Computed values

PBE+D3 gives Hg3STe2 (P3m1) (remark: without LO-TO splitting) a top zone-centre optical mode of 235 1/cm.
GFN1-xTB (tight binding) gives rock-salt TiN (Fm-3m) (+1.6% uniaxial strain along [001]) an E_strain of 2.123 meV per atom and an applied uniaxial stress (σ > 0 for tension) of 4.062 GPa.
PBE+D3(BJ) predicts that 2H-tin(IV) sulfide (+1% biaxial strain in the (0001) plane, other dimensions held) (remark: without LO-TO splitting) has a top zone-centre optical mode of 324 1/cm. In experiments on unstrained SnS2 (P-3m1), the highest zone-centre phonon is 339 cm⁻¹ (single crystal, room-temperature far-infrared reflectivity).
PET-OMat-S (machine-learned potential) predicts that HfO2 (P42/nmc) (+4.5% shear strain between [001] and [100]) has a lowest ω_opt(Γ) (< 0 if imaginary) of 59.59 1/cm.
revPBE predicts that copper(II) oxide (CuO) (P4₂/mmc, tetragonal) (+1.5% biaxial strain in the (001) plane) has a V/N of 11.9 Å^3/atom. In the lab, unstrained CuO (C2/c) shows a volume of 10.13 Å³/atom (diffraction).
GGA-PBEsol gives GaIn₂Sc₃N₆ (P3m1, trigonal) a hole conductivity effective mass (directional harmonic mean) of 0.447 m_e.
r²SCAN predicts that LaPb3 (Pm-3m) has a DOS within ~0.2 eV of EF of 0.637 states/eV per atom, a Hill shear modulus of 20.97 GPa, a polycrystalline Young's modulus (Hill) of 55.46 GPa, a C11 of 70.54 GPa, a C12 of 42.72 GPa and a C44 of 27.62 GPa.
PET-OMat-S (machine-learned potential) predicts that Sc2Fe17C3 (R-3m) has a Hill shear modulus of 67.41 GPa, a polycrystalline Young's modulus (Hill) of 171.9 GPa, a C11 of 224.9 GPa, a C12 of 89.37 GPa, a C13 of 67.59 GPa and a C33 of 249.2 GPa.